a learned potential, quasi-harmonic to first order, on a structure that the potential relaxed and DFT didn't run on Co₄LaLu (F-43m) finished: mean linear thermal expansion at 300 K by a learned potential = 14.2 10⁻⁶/K, mean linear thermal expansion from 300 to 1000 K by a learned potential = 14.6 10⁻⁶/K, mean Grüneisen parameter at 300 K by a learned potential = 1.65, thermal pressure coefficient at 300 K by a learned potential = 4.16 MPa/K, thermal expansion along a at 300 K by a learned potential = 14.2 10⁻⁶/K, thermal expansion along b at 300 K by a learned potential = 14.2 10⁻⁶/K
r2SCAN meta-GGA run on MoTe2O7 (P21/c) finished: formation energy = -1.47 eV per atom
r²SCAN+rVV10 run on CsNO3 (Pmmn) finished: formation energy = -1.13 eV per atom [expt.: CsNO3 (P31): formation enthalpy = -121.14 kcal/mol (298 K)]
r2SCAN meta-GGA run on CaLa₄O₁₅Ti₄ (P-3c1) finished: theoretical least direct gap = 3.19 eV [expt.: band gap = 3.79 eV (powder, diffuse reflectance onset)]